Within vdW-DF-cx, NiPtFe2 (Pmmm) is found to have a D(E) averaged from about 0.2 eV below to about 0.2 eV above EF of 0.628 states/eV per atom, a ⟨vF⟩ of 4.048 10⁵ m/s, a spin polarization near the Fermi level of -45.72 % and a largest local spin magnetic moment μ_spin of 2.745 Bohr magnetons.

LaH2Cl (P6/mmm) was studied in PBEsol, where its softest optical mode frequency at q = 0 (negative if unstable) equals -68.57 cm^-1.

Within PBE, GaB4P5 (Cm) is found to have a computed Eg of 0.50 eV.

Within PW91, Sr2TiSnO6 (P4/m) (on the lattice of Sr2HfSnO6) is found to have a mh* (harmonic average over directions) of 1.206 m₀.

HgCd4Mg3Se8 (Pm) was studied in revPBE+D3, where its conduction-band effective mass equals 0.12 m₀.

tungstic oxide (P4/nmm) (biaxially strained by -2% in the (001) plane) was studied in GW (G0W0@PBE), where its computed Eg equals 1.24 eV. In experiments on unstrained WO3 (P21/c), the band gap is 2.8 eV (approximate).

Within r²SCAN, SrCaRu2O6 (Imm2) (+1.5% uniaxial strain along [100]) is found to have a cell volume per atom of 11.9 Å^3/atom.

Within vdW-DF2, Sn4Ag3Pt (P2/m) is found to have a cell volume per atom of 27.0 Å^3/atom.

Ga3Ni5Li2 (Cmcm) was studied in PBE, where its magnetic moment equals 0.00 μ_B/atom.

manganese monosulfide (Fm-3m) was studied in PET-OMat-S (machine-learned potential) (remark: not the ground state; without LO-TO splitting), where its maximum zone-center phonon frequency (no LO-TO splitting) equals 259 cm^-1. Measurements on MnS (rock salt, Fm-3m) find a highest zone-centre phonon of 185 cm⁻¹ (infrared reflectance).

Sn3N4 (P31c) (+2.4% uniaxial strain along [1-100]) was studied in RPBE, where its computed Eg (direct) equals 0.388 eV. As measured, unstrained Sn3N4 (γ, spinel, Fd-3m) has a band gap of 1.6 eV (direct, approximate).

Ti2GaTlS6 (Pmm2) was studied in r2SCAN+rVV10, where its mh* (harmonic average over directions) equals 0.671 m₀.